r2SCAN meta-GGA gives langasite-type SnGa5La3O14 an electron effective mass for density of states calculations of 0.42 m_0, a lightest principal electron mass of 0.41 m_0, an electron effective mass in the heaviest direction of 0.44 m_0, a vertical energy gap from the conduction band edge to the next band up of 1.37 eV, a density of states effective mass of holes m_dh of 7.50 m_0 and a hole effective mass in the lightest direction of 3.56 m_0.
r2SCAN meta-GGA predicts that defect pyrochlore NbTlO3 has an electron effective mass for density of states calculations of 0.33 m_0, a lightest principal electron mass of 0.33 m_0, an electron effective mass in the heaviest direction of 0.33 m_0, a vertical energy gap from the conduction band edge to the next band up of 2.54 eV, a density of states effective mass of holes m_dh of 4.47 m_0 and a hole effective mass in the lightest direction of 1.07 m_0.
r2SCAN meta-GGA gives HgSbO3 (P-31m) an electron effective mass for density of states calculations of 0.22 m_0, a lightest principal electron mass of 0.14 m_0, an electron effective mass in the heaviest direction of 0.28 m_0, a vertical energy gap from the conduction band edge to the next band up of 4.02 eV, a density of states effective mass of holes m_dh of 1.55 m_0 and a hole effective mass in the lightest direction of 0.40 m_0.
r2SCAN+rVV10 predicts that SrLi4N2 (I41/amd) has an electron effective mass for density of states calculations of 0.30 m_0, a lightest principal electron mass of 0.26 m_0, an electron effective mass in the heaviest direction of 0.34 m_0, a vertical energy gap from the conduction band edge to the next band up of 1.66 eV, a density of states effective mass of holes m_dh of 7.30 m_0 and a hole effective mass in the lightest direction of 3.14 m_0.
r2SCAN+rVV10 gives BiBa2I (R-3m) an electron effective mass for density of states calculations of 0.98 m_0, a lightest principal electron mass of 0.37 m_0, an electron effective mass in the heaviest direction of 0.41 m_0, a vertical energy gap from the conduction band edge to the next band up of 1.96 eV, a density of states effective mass of holes m_dh of 3.72 m_0 and a hole effective mass in the lightest direction of 1.62 m_0.
r2SCAN+D4 predicts that SbCl3 (P63/mmc) has an electron effective mass for density of states calculations of 4.92 m_0, a minimum interband spacing to the next-higher band over near-edge electron states of 0.00 eV, a lightest principal electron mass of 0.45 m_0, an electron effective mass in the heaviest direction of 29.17 m_0, a vertical energy gap from the conduction band edge to the next band up of 0.22 eV and a density of states effective mass of holes m_dh of 3.41 m_0.
r2SCAN+rVV10 predicts that cubic Cs3Sb has an electron effective mass for density of states calculations of 0.87 m_0, a lightest principal electron mass of 0.50 m_0, an electron effective mass in the heaviest direction of 0.50 m_0, a vertical energy gap from the conduction band edge to the next band up of 0.00 eV, a density of states effective mass of holes m_dh of 3.11 m_0 and a hole effective mass in the lightest direction of 0.96 m_0.
r2SCAN meta-GGA gives Ba2TaSbO6 (R3) an electron effective mass for density of states calculations of 1.31 m_0, a lightest principal electron mass of 1.08 m_0, an electron effective mass in the heaviest direction of 1.56 m_0, a vertical energy gap from the conduction band edge to the next band up of 0.35 eV, a density of states effective mass of holes m_dh of 0.78 m_0 and a hole effective mass in the lightest direction of 0.71 m_0.
r2SCAN meta-GGA gives Ag2BrCl (Amm2) an electron effective mass for density of states calculations of 0.25 m_0, a lightest principal electron mass of 0.23 m_0, an electron effective mass in the heaviest direction of 0.27 m_0, a vertical energy gap from the conduction band edge to the next band up of 2.43 eV, a density of states effective mass of holes m_dh of 2.22 m_0 and a hole effective mass in the lightest direction of 0.50 m_0.
r2SCAN+rVV10 gives AlPbI5 (I-4) an electron effective mass for density of states calculations of 2.88 m_0, a lightest principal electron mass of 0.08 m_0, an electron effective mass in the heaviest direction of 11.75 m_0, a vertical energy gap from the conduction band edge to the next band up of 0.34 eV, a density of states effective mass of holes m_dh of 3.12 m_0 and a hole effective mass in the lightest direction of 0.12 m_0.
r2SCAN meta-GGA predicts that YSr2SbO6 (R-3) has an electron effective mass for density of states calculations of 0.43 m_0, a lightest principal electron mass of 0.42 m_0, an electron effective mass in the heaviest direction of 0.45 m_0, a vertical energy gap from the conduction band edge to the next band up of 1.53 eV, a density of states effective mass of holes m_dh of 8.74 m_0 and a hole effective mass in the lightest direction of 3.10 m_0.
r2SCAN+rVV10 gives Ga3Hg2Ag3Se8 (P2) an electron effective mass for density of states calculations of 0.15 m_0, a lightest principal electron mass of 0.14 m_0, an electron effective mass in the heaviest direction of 0.19 m_0, a vertical energy gap from the conduction band edge to the next band up of 1.13 eV, a density of states effective mass of holes m_dh of 2.37 m_0 and a hole effective mass in the lightest direction of 0.97 m_0.
r2SCAN+rVV10 gives Sr2GeS4 (P21/m) an electron effective mass for density of states calculations of 1.14 m_0, a lightest principal electron mass of 0.64 m_0, an electron effective mass in the heaviest direction of 3.11 m_0, a vertical energy gap from the conduction band edge to the next band up of 0.29 eV, a density of states effective mass of holes m_dh of 1.56 m_0 and a hole effective mass in the lightest direction of 0.32 m_0.
r2SCAN+D4 predicts that Hg4As2BrCl (Pmma) has an electron effective mass for density of states calculations of 0.13 m_0, a minimum interband spacing to the next-higher band over near-edge electron states of 1.04 eV, a lightest principal electron mass of 0.05 m_0, an electron effective mass in the heaviest direction of 0.22 m_0, a vertical energy gap from the conduction band edge to the next band up of 1.15 eV and a density of states effective mass of holes m_dh of 2.01 m_0.
r2SCAN+rVV10 gives In3AsSe3 (Pmm2) an electron effective mass for density of states calculations of 0.12 m_0, a lightest principal electron mass of 0.11 m_0, an electron effective mass in the heaviest direction of 0.15 m_0, a vertical energy gap from the conduction band edge to the next band up of 1.58 eV, a density of states effective mass of holes m_dh of 2.09 m_0 and a hole effective mass in the lightest direction of 0.36 m_0.
r2SCAN+rVV10 predicts that Pb2BaS3 (Cmcm) has an electron effective mass for density of states calculations of 1.44 m_0, a lightest principal electron mass of 0.17 m_0, an electron effective mass in the heaviest direction of 12.13 m_0, a vertical energy gap from the conduction band edge to the next band up of 0.05 eV, a density of states effective mass of holes m_dh of 0.77 m_0 and a hole effective mass in the lightest direction of 0.24 m_0.
r2SCAN meta-GGA predicts that palmierite-type V2Pb3O8 has an electron effective mass for density of states calculations of 11.99 m_0, a lightest principal electron mass of 4.64 m_0, an electron effective mass in the heaviest direction of 5.46 m_0, a vertical energy gap from the conduction band edge to the next band up of 0.05 eV, a density of states effective mass of holes m_dh of 7.34 m_0 and a hole effective mass in the lightest direction of 1.62 m_0.
r2SCAN+rVV10 gives Au3RbS2 (P-3m1) an electron effective mass for density of states calculations of 0.89 m_0, a lightest principal electron mass of 0.35 m_0, an electron effective mass in the heaviest direction of 0.46 m_0, a vertical energy gap from the conduction band edge to the next band up of 1.05 eV, a density of states effective mass of holes m_dh of 0.97 m_0 and a hole effective mass in the lightest direction of 0.39 m_0.
r2SCAN+rVV10 predicts that CuBaSi2P3 (P21/m) has an electron effective mass for density of states calculations of 0.46 m_0, a lightest principal electron mass of 0.23 m_0, an electron effective mass in the heaviest direction of 1.41 m_0, a vertical energy gap from the conduction band edge to the next band up of 0.73 eV, a density of states effective mass of holes m_dh of 0.83 m_0 and a hole effective mass in the lightest direction of 0.37 m_0.
r2SCAN meta-GGA gives AuYS2 (P-421m) an electron effective mass for density of states calculations of 0.33 m_0, a lightest principal electron mass of 0.34 m_0, an electron effective mass in the heaviest direction of 0.35 m_0, a vertical energy gap from the conduction band edge to the next band up of 1.25 eV, a density of states effective mass of holes m_dh of 1.01 m_0 and a hole effective mass in the lightest direction of 0.62 m_0.
r2SCAN+rVV10 gives Ca2SrBaTe4 (P63/mmc) an electron effective mass for density of states calculations of 1.14 m_0, a lightest principal electron mass of 0.40 m_0, an electron effective mass in the heaviest direction of 0.53 m_0, a vertical energy gap from the conduction band edge to the next band up of 0.25 eV, a density of states effective mass of holes m_dh of 0.55 m_0 and a hole effective mass in the lightest direction of 0.22 m_0.
r2SCAN+D4 predicts that NeAs2 (P63/mmc) has an electron effective mass for density of states calculations of 1.88 m_0, a minimum interband spacing to the next-higher band over near-edge electron states of 0.00 eV, a lightest principal electron mass of 0.23 m_0, an electron effective mass in the heaviest direction of 3.00 m_0, a vertical energy gap from the conduction band edge to the next band up of 0.13 eV and a density of states effective mass of holes m_dh of 2.15 m_0.
r2SCAN meta-GGA predicts that SnAlCaN3 (R3m) has an electron effective mass for density of states calculations of 1.16 m_0, a lightest principal electron mass of 0.40 m_0, an electron effective mass in the heaviest direction of 0.90 m_0, a vertical energy gap from the conduction band edge to the next band up of 2.52 eV, a density of states effective mass of holes m_dh of 8.83 m_0 and a hole effective mass in the lightest direction of 1.37 m_0.
r2SCAN meta-GGA gives ordered Mg0.5Zn0.5O (I41/amd) an electron effective mass for density of states calculations of 0.302 m_0, a lightest principal electron mass of 0.304 m_0, an electron effective mass in the heaviest direction of 0.312 m_0, a vertical energy gap from the conduction band edge to the next band up of 3.41 eV, a density of states effective mass of holes m_dh of 5.201 m_0 and a hole effective mass in the lightest direction of 0.639 m_0.
r2SCAN+rVV10 gives InTe (P63/mmc) an electron effective mass for density of states calculations of 0.62 m_0, a lightest principal electron mass of 0.25 m_0, an electron effective mass in the heaviest direction of 0.30 m_0, a vertical energy gap from the conduction band edge to the next band up of 0.59 eV, a density of states effective mass of holes m_dh of 0.48 m_0 and a hole effective mass in the lightest direction of 0.10 m_0. Experimentally, InTe (tetragonal, I4/mcm) has an electron mass of 0.09 m_e and a hole mass of 0.26 m_e.
r2SCAN meta-GGA gives molybdomenite (PbSeO3) an electron effective mass for density of states calculations of 0.575 m_0, a lightest principal electron mass of 0.407 m_0, an electron effective mass in the heaviest direction of 1.089 m_0, a vertical energy gap from the conduction band edge to the next band up of 0.75 eV, a density of states effective mass of holes m_dh of 2.794 m_0 and a hole effective mass in the lightest direction of 1.045 m_0.
r2SCAN meta-GGA gives 2H-WS2 (P63/mmc) an electron effective mass for density of states calculations of 1.78 m_0, a lightest principal electron mass of 0.51 m_0, an electron effective mass in the heaviest direction of 0.58 m_0, a vertical energy gap from the conduction band edge to the next band up of 0.84 eV, a density of states effective mass of holes m_dh of 0.67 m_0 and a hole effective mass in the lightest direction of 0.63 m_0. When WS2 (single-layer 2H, P63/mmc) is measured, the hole mass is 0.45 m_e (monolayer, doped, 85 K, ARPES).
r2SCAN meta-GGA gives AuYO2 (R-3m) an electron effective mass for density of states calculations of 1.13 m_0, a lightest principal electron mass of 0.35 m_0, an electron effective mass in the heaviest direction of 0.88 m_0, a vertical energy gap from the conduction band edge to the next band up of 1.87 eV, a density of states effective mass of holes m_dh of 5.66 m_0 and a hole effective mass in the lightest direction of 0.74 m_0.
r2SCAN+rVV10 predicts that Bi6O4S5 (I4/mmm) has an electron effective mass for density of states calculations of 1.19 m_0, a lightest principal electron mass of 0.17 m_0, a vertical energy gap from the conduction band edge to the next band up of 0.16 eV, a density of states effective mass of holes m_dh of 5.24 m_0, a hole effective mass in the lightest direction of 0.60 m_0 and an energy separation between the highest and second-highest valence bands at the VBM k-point of 0.05 eV.
r2SCAN+rVV10 gives K2ZnO2 (Ibam) an electron effective mass for density of states calculations of 0.39 m_0, a lightest principal electron mass of 0.35 m_0, an electron effective mass in the heaviest direction of 0.44 m_0, a vertical energy gap from the conduction band edge to the next band up of 3.46 eV, a density of states effective mass of holes m_dh of 7.49 m_0 and a hole effective mass in the lightest direction of 3.05 m_0.
r2SCAN+rVV10 predicts that AlGeTe (R-3m) has an electron effective mass for density of states calculations of 0.13 m_0, a lightest principal electron mass of 0.07 m_0, an electron effective mass in the heaviest direction of 0.56 m_0, a vertical energy gap from the conduction band edge to the next band up of 1.22 eV, a density of states effective mass of holes m_dh of 0.53 m_0 and a hole effective mass in the lightest direction of 0.15 m_0.
r2SCAN+rVV10 predicts that ScSeI (Pmmn) has an electron effective mass for density of states calculations of 3.239 m_0, a lightest principal electron mass of 1.21 m_0, an electron effective mass in the heaviest direction of 3.98 m_0, a vertical energy gap from the conduction band edge to the next band up of 0.00 eV, a density of states effective mass of holes m_dh of 0.59 m_0 and a hole effective mass in the lightest direction of 0.237 m_0.